DFT results

ZrPtGe (F-43m) (-4.5% biaxial strain in the (001) plane, other dimensions held) was studied in r²SCAN, where its energy relative to the unstrained cell equals 98.24 meV/atom and its mean in-plane stress, positive in tension equals -19.71 GPa.

MgCu2SnSSe3 (Cm) was studied in AK13, where its theoretical band gap equals 0.7 eV.

Within N12, B3PAsSb (P3m1) (at 2 GPa) is found to have a lowest optical phonon at the zone centre (negative if imaginary) of 104.5 cm⁻¹.

orthorhombic Y2Ni2Ga (No. 71) was studied in r2SCAN+rVV10, where its density of states within about 0.2 eV of the Fermi level equals 0.620 states/eV per atom.

hexagonal phosphorus trichloride (No. 173) (at 0.5 GPa) was studied in rVV10, where its volume equals 27 Å³ per atom.

K2CdSiSe4 (I-42m) (on the lattice of Ag2CdSiSe4) was studied in PET-OMAD-S (machine-learned potential), where its lowest optical phonon at the zone centre (negative if imaginary) equals -73.28 cm⁻¹.

Within MACE-MPA-0+D3(BJ) (machine-learned potential), NaBO2 (C2/c) is found to have a volume of 10 Å³ per atom. In the lab, NaBO2 (R-3c) shows a volume of 11.08 Å³/atom (diffraction).

trigonal Sc2AlN3 (No. 164) was studied in HSE, where its theoretical band gap equals 1.4 eV.

rhombohedral LiYTe2 (No. 160) was studied in rVV10, where its lowest optical phonon at the zone centre (negative if imaginary) equals 23.20 cm⁻¹.

monoclinic yttrium niobate (No. 13) was studied in r²SCAN, where its lowest optical phonon at the zone centre (negative if imaginary) equals 138.7 cm⁻¹, its mean electronic relative permittivity equals 4.548 and its long-wavelength refractive index (mean over directions) equals 2.133.

monoclinic Cu2Ga2S3Se (No. 8) was studied in r2SCAN+rVV10, where its hole mass (harmonic mean over directions) equals 0.575 m_e.

CrAlS3 (Cmc21) was studied in DFT-LDA, where its volume equals 18 Å³ per atom.

In4PSb3 (Amm2) was studied in GGA-PBEsol, where its bulk modulus equals 47 GPa.

tetragonal LaBiO2I2 (No. 99) was studied in SevenNet-l3i5+D3(BJ) (machine-learned potential), where its formation energy equals -2.1 eV per atom.

Li4ZnN2 (R-3m) was studied in DFT-LDA, where its volume equals 10 Å³ per atom.

Within r²SCAN, orthorhombic Sr2CdSi (No. 38) (on the lattice of Sr2InSi) is found to have a density of states within about 0.2 eV of the Fermi level of 0.639 states/eV per atom, a mean Fermi velocity of 2.385 10⁵ m/s, a Drude plasma energy (mean over directions) of 1.798 eV and a resistivity times mean free path, ρλ (mean over directions) of 39.34 10⁻¹⁶ Ω m².

Within GGA-PBEsol, hexagonal CaAg3Zn2 (No. 191) is found to have a density of states within about 0.2 eV of the Fermi level of 0.344 states/eV per atom, a shear modulus (Hill average) of 33.43 GPa, a Young's modulus (Hill average) of 88.27 GPa, an elastic constant C11 of 118.4 GPa, an elastic constant C12 of 53.70 GPa and an elastic constant C13 of 65.96 GPa.

Within GGA-PBEsol, rhombohedral RbNaLiAs (No. 160) is found to have a shear modulus (Hill average) of 9.22 GPa, a Young's modulus (Hill average) of 23.15 GPa, an elastic constant C11 of 43.69 GPa, an elastic constant C12 of 9.76 GPa, an elastic constant C13 of 5.10 GPa and an elastic constant C33 of 22.77 GPa.

Hf2TiN2 (R3m) (on the lattice of Hf2ZrN2) was studied in r²SCAN (remark: doubtful), where its resistivity from phonons at 300 K (in the basal plane) equals 196.0 μΩ cm, its resistivity from phonons at 300 K (along c) equals 216.0 μΩ cm, its electron-phonon coupling constant λ equals 1.329 and its electrons' mean free path at 300 K equals 1.462 nm.

Within r²SCAN, monoclinic Mg2Zn2SnGeO8 (No. 12) is found to have a lowest optical phonon at the zone centre (negative if imaginary) of 131.8 cm⁻¹.

monoclinic Sr2MnZnO2Se2 (No. 8) was studied in GGA-PBEsol, where its volume equals 20 Å³ per atom.

triclinic Ca2HfZrGe2O10 (No. 2) was studied in r2SCAN0 (remark: doubtful: the cells may differ in a second way, such as a distortion that only some of them made, so their differences needn't come from the stated change), where its theoretical band gap equals 6.9 eV.

AlScN2 (P-4m2) was studied in GGA-PBEsol (remark: without LO-TO splitting), where its highest zone-center phonon frequency equals 654 cm⁻¹.

HgZn4Te5 (R3m) (+3% uniaxial strain along [1-100]) was studied in HSE, where its lowest optical phonon at the zone centre (negative if imaginary) equals 23.00 cm⁻¹.